Simulation summary

| crystal | space group | system | functional | remark | result | experimental value |
|---|---|---|---|---|---|---|
| Sn2BiAsSe2S3 | Cm | - | DFT (LDA) | - | calculated band gap 0.00 eV | - |
| tetragonal Pd2CoIn | P4/mmm | - | DFT-HSE06 | - | bulk modulus 139 GPa | - |
| α-PbO2-type GeO2 | Pbcn | under biaxial strain of -2% in the (010) plane | SevenNet-0 (machine-learned potential) | - | volume 9.3 Å³ per atom | unstrained GeO2 (P42/mnm): volume = 9.21 Å³/atom (diffraction) |
| KLaHf2O6 | Amm2 | started as Cm | MACE-MPA-0 (machine-learned potential) | - | volume 14.1 Å³ per atom | - |
| tetragonal Pu2Pt2Ge | P4/mbm | - | r²SCAN-L | not the ground state | density of states within about 0.2 eV of the Fermi level 1.467 states/eV per atom; spin polarisation near the Fermi level 72.78 %; largest spin moment on one atom 4.920 μB | - |
| LaCo2B2 | I4/mmm | - | OFR2 | - | density of states within about 0.2 eV of the Fermi level 0.436 states/eV per atom | - |
| MgSnO3 | R32 | - | DFT (LDA) | - | calculated band gap 2.26 eV | MgSnO3 (phase not stated): optical gap = 3.38 eV (film, direct allowed, spray-deposited from 1:1 Mg:Sn solution, annealed at 500 C, Tauc plot) |
| orthorhombic Nb2WRe5 | Imm2 | - | DFT-r2SCAN | - | density of states within about 0.2 eV of the Fermi level 0.789 states/eV per atom | - |
| cubic Cu4Al | P213 | under biaxial strain of +3% in the (001) plane | LAK | - | calculated band gap 0.00 eV | - |
| tetragonal PtNi4 | I4/mmm | - | DFT-HSE06 | - | magnetic moment 0.78 μB per atom | - |
| monoclinic CoPd2NiSi4 | Pm | under biaxial strain of -1% in the (001) plane | MACE-MPA-0 (machine-learned potential) | - | energy relative to the unstrained cell 2.466 meV/atom; mean in-plane stress, positive in tension -3.005 GPa | - |
| Ag2Li2TiS4 | Cm | - | DFT-PBEsol | - | formation energy -0.91 eV per atom | - |
| rhombohedral Hf2VS6 | R-3 | pressure: 3 GPa | rMGGAC | - | calculated band gap 0.00 eV | - |
| orthorhombic ordered Ga0.8Al0.2P0.4As0.6 | Imm2 | - | DFT-PBEsol | doubtful | extinction coefficient at 589 nm 0.441 | - |
| Pd3In7 | Im-3m | +2.4% uniaxial strain along [001], other dimensions held | DFT-PBEsol | - | energy relative to the unstrained cell 5.208 meV/atom; uniaxial stress, positive in tension 3.330 GPa | - |
| CrOCl | - | sheet, +1% uniaxial strain in its plane, at right angles to a shortest lattice vector, other dimensions held | DFT-r2SCAN | - | mean distance to the nearest neighbour 2.108 Å; height between the outermost atoms 5.060 Å; shortest distance from Cl to its first shell of neighbours 2.326 Å; longest distance from Cl to its first shell of neighbours 2.326 Å | - |
| tetragonal Zr4MoGa | P4/mcc | - | DFT-r2SCAN | - | formation energy -0.20 eV per atom | - |
| Hf2TiVO8 | Pmm2 | -1.6% uniaxial strain along [010] | DFT-r2SCAN | - | volume 12.4 Å³ per atom | - |
| rhombohedral PbHg2ZnSe4 | R3m | at the lattice parameters of PbHg2ZnS4 | DFT-HSE06 | - | calculated smallest direct gap 1.331 eV | - |
| hexagonal Mg6MnAs2 | P-62m | uniaxially strained by -1.5% along [0001] | TPSS | - | volume 20.1 Å³ per atom | - |
| monoclinic PbHg4Se2Te3 | C2/m | - | DFT-r2SCAN | doubtful: it includes the strain energy of another functional's geometry | formation energy -0.16 eV per atom | - |
| tetragonal LaVNO | P4/mmm | - | WC | - | magnetic moment 0.00 μB per atom | - |
| monoclinic MnCl2 | P21 | at the lattice parameters of CrCl2 | r²SCAN+rVV10 | - | magnetic moment 0.00 μB per atom | - |
| orthorhombic Ca3SiO | Imma | under biaxial strain of -3% in the (010) plane | DFT-r2SCAN | - | volume 19.9 Å³ per atom | unstrained Ca3SiO (Pnma): volume = 20.98 Å³/atom (diffraction) |
| UO2Cl2 | R-3m | - | TASK | doubtful | hole mass (harmonic mean over directions) 1.993 m_e | - |
| CB4Cl6O | R3m | at 1 GPa | rMS-RPBEl | doubtful | hole mass (harmonic mean over directions) 6.422 m_e | - |
| B8N2AsP3Sb2 | C2 | - | SevenNet-0 (machine-learned potential) | - | bulk modulus 112 GPa | - |
| CuAl2GeO6 | P-3m1 | - | r²SCAN+D3(BJ) | - | volume 10.3 Å³ per atom | - |
| tetragonal GaSnBi | I4mm | ε_biax = +1% in the (100) plane, all other strains zero | mBEEF | - | density of states within about 0.2 eV of the Fermi level 0.497 states/eV per atom; mean Fermi velocity 11.02 10⁵ m/s | - |
| trigonal Na2AgF3 | P-3m1 | - | WC | - | electron effective mass 0.69 electron masses | - |
| Ti2Co3Cu2 | R3m | - | SevenNet-l3i5 (machine-learned potential) | - | formation energy 0.04 eV per atom | - |
| Sr5PbS6 | P-31m | - | PET-MAD-S 1.6 (machine-learned potential) | - | bulk modulus 51 GPa | - |